Q: What does GGA-PBE give for ThCr2Si2-type Pd2BaAs2 (I4/mmm)?
A: The volume per atom is 21.8 Å³/atom.

Experimentally, TiO2 (P42/mnm) has a volume of 10.39 Å³/atom (300 K, diffraction).
Q: What does GFN1-xTB (tight binding) give for TiO2 (titania) (P3_221)?
A: The volume per atom is 17.0 Å³/atom.

Measurements on V2Ta (Fd-3m) find a volume of 15.29 Å³/atom (diffraction).
Task: estimate the PET-OMAD-S (machine-learned potential) result for C15 V2Ta (Fd-3m).
Answer: volume per atom 14.6 Å³/atom

Q: What does GGA-PBE give for ZnPtHf2 (P4mm)?
A: The volume per atom is 18.3 Å³/atom.

Task: estimate the revPBE result for MnNi2Si (Fm-3m).
Answer: volume per atom 11.9 Å³/atom

As measured, unstrained GeO2 (P42/mnm) has a volume of 9.22 Å³/atom (diffraction).
Q: What does PBE+D3(BJ) give for alpha-cristobalite GeO2 (P41212) (-1.6% biaxial strain in the (110) plane)?
A: The volume per atom is 14.0 Å³/atom.

Task: estimate the GFN1-xTB (tight binding) result for Ga3In2P5 (R3m).
Answer: volume per atom 23.7 Å³/atom

Task: estimate the r²SCAN result for GeSb2Se4 (I-4m2) (at 1 GPa).
Answer: volume per atom 25.6 Å³/atom

Q: What does GGA-PBEsol give for Ge6SeTe5 (Cm) (biaxial ε∥ = -2%, (001) plane)?
A: The volume per atom is 25.2 Å³/atom.

Task: estimate the GGA-PBE result for InGa2AlO6 (Cm).
Answer: volume per atom 11.6 Å³/atom

Q: What does PET-OMat-S (machine-learned potential) give for Na2IrO3 (sodium iridate) (C2/m)?
A: The volume per atom is 11.7 Å³/atom.

Task: estimate the r²SCAN result for Ni4GeSi (P-6m2).
Answer: volume per atom 11.1 Å³/atom

Q: What does GGA-PBEsol give for ZnCoFeCr (F-43m)?
A: The volume per atom is 12.0 Å³/atom.

Q: What does GGA-PBE give for Ti2PBr (P-6m2) (biaxial ε∥ = +1%, (0001) plane)?
A: The volume per atom is 17.3 Å³/atom.

Q: What does LDA give for NiReP (Pnma)?
A: The volume per atom is 11.6 Å³/atom.

Q: What does SevenNet-l3i5+D3(BJ) (machine-learned potential) give for Sn3Ge3N8 (Pm)?
A: The volume per atom is 14.6 Å³/atom.